DFT results

In experiments on In0.5Ga0.5N (alloy, wurtzite, P63mc), the band gap is 1.75 eV (film, 295 K, optical absorption). Within DFT (PBE), ordered In0.5Ga0.5N (space group No. 115) (+1% uniaxial strain along [100]) is found to have a calculated E_g of 0.19 eV.
Measurements on unstrained VFe (Pm-3m) find a volume of 12.32 Å³/atom (diffraction). VFe (space group No. 221) (-1.5% biaxial strain in the (001) plane) was studied in r2SCAN meta-GGA (remark: doubtful), where its cell volume per atom equals 12.4 Å³ per atom.